formula	symmetry	system	functional	remark	result	expt.
CuMgAuSiTe4	I-4, No. 82	-	Boltzmann equation in r²SCAN+rVV10	-	ratio of coherence conductivity κ_c to total lattice thermal conductivity κ_L at 300 K (BTE with the r2SCAN functional) 19.06 %; lattice thermal conductivity anisotropy ratio κ_max/κ_min at 300 K (BTE, r2SCAN) 1.78; minimum over directions of the lattice thermal conductivity κ_l at 300 K from r2SCAN Boltzmann transport 0.35 W/mK; ⟨Γ/ω⟩ (phonon BTE, r2SCAN, 300 K) 5.63 %; Tr(κ_L)/3 at 300 K from DFT (r2SCAN) and the Boltzmann transport equation 0.54 W/mK	-
Pt3Te8	R-3	-	isotropic Eliashberg theory in PBEsol, with spin-orbit coupling	-	isotropic Eliashberg T_c with SOC 2.5 K	-
Nb2NiSi2	P4/mbm, No. 127	-	DFT-r2SCAN	-	hardening of the highest Raman-active phonon for 1% linear compression 21.9 1/cm	-
LiCuO	I4/mmm	-	DFT-HSE06	-	net magnetic moment μ 0.00 Bohr magnetons per atom	-
Cd5Al2Te8	I-4m2, No. 119	-	DFT-HSE06	-	calculated band gap E_g 1.89 eV	-
MgGa2SiN4	I-42m, No. 121	-	r²SCAN+rVV10	-	mean atomic volume 10.9 Å3/atom	-
KCo2P2	I4/mmm	(001) surface, no spin	DFT-r2SCAN	-	surface energy σ 0.44 J/m²	-
HgSbP	P3m1, No. 156	-	r²SCAN, for the best-conducting or the mean polarisation	above a zero of ε1 at 1.63 eV that is too damped to count	E_pl of the lowest plasmon mode (best-conducting or average polarization) 16.04 eV	-
BaSn3O4	P-62c, No. 190	(21-30) face	r²SCAN+rVV10	-	surface energy σ 0.60 J/m²	-
Ag2CdSnSeS3	Cm, No. 8	(001) face	r²SCAN+rVV10	may be polar	surface energy σ 1.01 J/m²	-
CsLaZnTe3	Cmcm	-	DFT-r2SCAN	-	density 5.01 g/cc; energy above the convex hull of competing phases -5 meV per atom; cohesive energy 3.52 eV atom⁻¹	density 5.248 g/cm³ (orthorhombic, 153 K, calculated from X-ray cell)
Er4HgS2	Cmcm	-	DFT-r2SCAN	-	density 9.39 g/cc; energy above the convex hull of competing phases 0 meV per atom; N(E_F) 0.57 per eV per atom	-
Ra2Mn2Bi2O	P6_3/mmc, No. 194	-	r²SCAN+rVV10	-	E_form -1.18 eV atom⁻¹	-
ordered ZnTe0.25Se0.75	P-43m, No. 215	-	r²SCAN+rVV10	-	calculated band gap E_g 1.57 eV	-
GaSbO4	Cmmm, No. 65	-	DFT-HSE06	-	net magnetic moment μ 0.00 Bohr magnetons per atom	-
orthorhombic ZnSiN2	Pna2_1, No. 33	-	Boltzmann equation in r²SCAN	-	ratio of coherence conductivity κ_c to total lattice thermal conductivity κ_L at 300 K (BTE with the r2SCAN functional) 0.41 %; lattice thermal conductivity anisotropy ratio κ_max/κ_min at 300 K (BTE, r2SCAN) 1.19; κ_lat along the lowest-conductivity axis (T = 300 K, r²SCAN) 50.7 W/mK; ⟨Γ/ω⟩ (phonon BTE, r2SCAN, 300 K) 0.75 %; Tr(κ_L)/3 at 300 K from DFT (r2SCAN) and the Boltzmann transport equation 54.38 W/mK	-
Ti2GaGe3	Amm2, No. 38	(102) face	DFT-r2SCAN	-	surface energy σ 1.41 J/m²	-
Ta3Nb2B6	Cmmm, No. 65	-	Eliashberg theory (on r²SCAN's linear response, with PBEsol's spin-orbit correction)	-	linear specific heat coefficient γ_el (r2SCAN, incl. any SOC correction) 8.19 mJ/(mol K²); r2SCAN superconducting critical temperature from the anisotropic Eliashberg equations with any spin–orbit coupling (SOC) correction applied 0.0 K; electron-phonon coupling constant λ 0.33; isotropic Migdal–Eliashberg critical temperature 0.0 K; electron–phonon coupling constant times mean square phonon energy (r2SCAN, including any spin–orbit correction) 656 meV²; logarithmic average phonon frequency ω_log in r2SCAN, including any spin-orbit correction 32.2 meV	-
MgZn2N2	P-3m1, No. 164	-	r²SCAN+rVV10	-	shear modulus μ 69 GPa; elastic modulus 179 GPa	-
DyAgHg	P6_3/mmc, No. 194	-	DFT-r2SCAN	4f moments left out	net magnetic moment μ 0.00 Bohr magnetons per atom	-
Zr4SiN2	Cmcm, No. 63	-	DFT-r2SCAN	-	E_form -1.42 eV atom⁻¹	-
Y4AgZn3	R-3m	-	r²SCAN+rVV10	-	net magnetic moment μ 0.00 Bohr magnetons per atom	-
Hf3CSb	Cmcm, No. 63	-	DFT-r2SCAN	-	intrinsic coherence length ξ_0 from r²SCAN 1687 nm; clean-limit London penetration depth (r2SCAN) 68 nm; λ⟨ω²⟩ (r2SCAN) 291 meV²; logarithmic average phonon frequency ω_log in r2SCAN 16.2 meV	-
SrNb2O6	P2_1/c, No. 14	-	DD-r²SCANH with spin-orbit coupling	-	calculated band gap E_g 5.28 eV	band gap 4.18 eV (powder, UV-vis diffuse reflectance absorption edge)
Ge(SeO3)2	P2_1/c, No. 14	-	r²SCANh, of the electrons alone, at long wavelengths	-	refractive index anisotropy (Δn) 0.113; index of refraction (n) 1.787	-
Na3CaFeO4	P-1, No. 2	-	r²SCAN+U	-	mean atomic volume 13.9 Å3/atom	-
Sc2SiS	I4_1/amd, No. 141	temperature: 300	DFT-HSE06	-	four-phonon scattering rate normalized to the total rate for heat-carrying phonons at 300 K (BTE at the HSE06 level) 12.0 %; cutoff MFP giving half of the total lattice thermal conductivity at 300 K by the BTE with the HSE06 hybrid functional 40.5 nm	-
Li2ZnGeO4	Pc, No. 7	-	DFT-HSE06	-	calculated band gap E_g 5.10 eV	-
CaRu6P4	P-6m2, No. 187	-	DFT-r2SCAN	-	electron–phonon coupling constant times mean square phonon energy (r2SCAN, including any spin–orbit correction) 222 meV²; logarithmic average phonon frequency ω_log in r2SCAN, including any spin-orbit correction 20.7 meV	-
CaCoSi2O6 pyroxene	-	-	r²SCAN+U	without scattering by spins	κ_L along a at 300 K (BTE, r2SCAN+U) 6.13 W/mK; lattice thermal conductivity along the b axis at 300 K (BTE, r2SCAN+U) 5.32 W/mK; lattice thermal conductivity along the c axis at 300 K (BTE, r2SCAN+U) 9.25 W/mK; lattice thermal conductivity along the most conductive direction at 300 K (BTE, r2SCAN+U) 9.44 W/mK; κ_l,avg (300 K, isotopically pure, BTE, r²SCAN+U) 7.00 W/mK	-
CaTe2O5	P2_1/c, No. 14	-	DFT-r2SCAN	-	density 4.56 g/cc; energy above the convex hull of competing phases -15 meV per atom; cohesive energy 4.36 eV atom⁻¹	-
pyrochlore Bi2Sn2O7	Fd-3m	-	DFT-r2SCAN	-	mean atomic volume 13.6 Å3/atom	-